First-principles data

| Crystal | Space group | System | Theory | Volume [Å³/atom] | experimental value |
|---|---|---|---|---|---|
| rhombohedral Tl3AsSe3 | R3m | - | PET-OMAD-S (machine-learned potential) | 27.8 | volume = 28.50 Å³/atom (diffraction) |
| orthorhombic Hf3MoSi2 | Cmmm | - | r²SCAN | 17.4 | - |
| tetragonal KCuO | I4/mmm | - | SevenNet-l3i5 (machine-learned potential) | 20.3 | volume = 19.82 Å³/atom (diffraction) |
| B-Ta2O5 | - | at 3 GPa | PBEsol | 11.7 | Ta2O5 (Pmmm) at ambient pressure: volume = 12.73 Å³/atom (diffraction) |